First-principles data

| compound | symmetry | system | functional | remark | top zone-centre optical mode [cm-1] | observed |
|---|---|---|---|---|---|---|
| tetragonal NbP | I41md | (110) biaxial strain, ε = -2% | PBEsol | without LO-TO splitting | 409 | unstrained NbP (non-centrosymmetric body-centred tetragonal (NbAs type), I41md): highest zone-centre phonon = 389.2 cm⁻¹ (single crystal, 300 K, polarized micro-Raman) |
| monoclinic RuCoIr2Si8 | P2/m | - | PET-OMat-S (machine-learned potential) | without LO-TO splitting | 367 | - |
| hexagonal ZrN | P63/mmc | ε_biax = +2.25% in the (10-10) plane, all other strains zero | PET-OMat-S (machine-learned potential) | without LO-TO splitting | 575 | - |
| 2H-PbI2 | P-3m1 | +3% biaxial strain in the (0001) plane | r2SCAN+rVV10 | without LO-TO splitting | 105 | PbI2 (P-3m1): highest zone-centre phonon = 93.97 cm⁻¹ (film, Raman spectroscopy) |
| monoclinic Cd2HgZnSe4 | Cm | - | PET-OMat-S (machine-learned potential) | without LO-TO splitting | 195 | - |
| WMoP2As2 | Cm | - | PET-MAD-S 1.6 (machine-learned potential) | without LO-TO splitting | 390 | - |
| orthorhombic TaNb3As2N2 | Pmm2 | - | PET-OMat-S (machine-learned potential) | without LO-TO splitting | 511 | - |
| cubic Ba2LaPO6 | Fm-3m | - | PBEsol | without LO-TO splitting | 754 | - |
| orthorhombic GdPt2AgZn2 | Imm2 | - | PET-OMat-S (machine-learned potential) | without LO-TO splitting | 255 | - |
| tetragonal RbZn2AsSe | I-4m2 | - | MACE-MPA-0 (machine-learned potential) | without LO-TO splitting | 192 | - |
| gamma-TiH | P42/mmc | (001) biaxial strain, ε = -2.4% | r2SCAN | without LO-TO splitting | 1471 | - |
| Ge3Si | P3m1 | +0.75% biaxial strain in the (0001) plane | GFN1-xTB (tight binding) | without LO-TO splitting | 315 | - |
| zincblende AlN | - | (001) biaxial strain, ε = +1.6% | PBEsol | without LO-TO splitting | 644 | AlN (F-43m): highest zone-centre phonon = 646 cm⁻¹ (film, infrared spectroscopic ellipsometry) |
| cubic K2NaAlF6 | Fm-3m | (111) biaxial strain, ε = -2% | PBEsol | without LO-TO splitting | 590 | unstrained K2NaAlF6 (Fm-3m): highest zone-centre phonon = 590 cm⁻¹ (infrared band) |
| TiCoPtAl | P4mm | - | PBEsol | without LO-TO splitting | 397 | - |
| wurtzite GaAs | - | ε = +3.6% along [11-20], all other strain components zero | GFN1-xTB (tight binding) | without LO-TO splitting | 204 | GaAs (P63mc): highest zone-centre phonon = 267 cm⁻¹ (nanostructure, Raman scattering at room temperature) |
| rhombohedral Cs2FBr | R-3m | - | vdW-DF-cx | without LO-TO splitting | 171 | - |
| orthorhombic Sn3Ge3N8 | Imm2 | - | PET-OMat-S+D3(BJ) (machine-learned potential) | without LO-TO splitting | 805 | - |
| orthorhombic ScBO3 | Pmmn | - | PBE | without LO-TO splitting | 1416 | - |
| tetragonal ThFe4Al8 | I4/mmm | - | PBEsol | without LO-TO splitting | 365 | - |
| B3P2As | Cmc21 | - | SevenNet-l3i5 (machine-learned potential) | without LO-TO splitting | 729 | - |
| rhombohedral Al2SbAs | R3m | (0001) biaxial strain, ε = -0.8% | PET-OMat-S (machine-learned potential) | without LO-TO splitting | 351 | - |
| orthorhombic NaCs3H4 | Pmmm | - | PET-OMat-S (machine-learned potential) | without LO-TO splitting | 767 | - |
| WSSe | R3m | +0.75% biaxial strain in the (0001) plane | SevenNet-l3i5+D3(BJ) (machine-learned potential) | without LO-TO splitting | 400 | WSSe (Janus 2H-type monolayer, P3m1): highest zone-centre phonon = 423 cm⁻¹ (monolayer, 10 K, Raman) |
| cubic LiCrRu2 | Fm-3m | ε_biax = +1% in the (001) plane, all other strains zero | PET-MAD-S 1.6 (machine-learned potential) | without LO-TO splitting | 499 | - |
| hexagonal CoPd | P-6m2 | ε = +1.5% along [0001], all other strain components zero | MACE-MPA-0 (machine-learned potential) | without LO-TO splitting | 209 | - |
| EuSn3 | Pm-3m | - | PBEsol | not the ground state; without LO-TO splitting | 136 | - |
| cubic perovskite PbSnO3 | Pm-3m | - | CHGNet 0.3.0 (machine-learned potential) | without LO-TO splitting | 544 | - |
| orthorhombic Ga2AsCl | Pmn21 | (001) biaxial strain, ε = -2% | PBEsol | without LO-TO splitting | 294 | - |
| tetragonal SiAl7 | P4/mmm | - | BLYP | without LO-TO splitting | 282 | - |
| wurtzite CdTe | P63mc | at 1.5 GPa | PBE | without LO-TO splitting | 144 | CdTe (F-43m) at ambient pressure: highest zone-centre phonon = 141 cm⁻¹ (Raman scattering) |
| tetragonal MoWSe6 | P4mm | - | PET-OMAD-S (machine-learned potential) | doubtful: it relaxed to a cell whose proportions differ from the given one's by over 8%; without LO-TO splitting | 359 | - |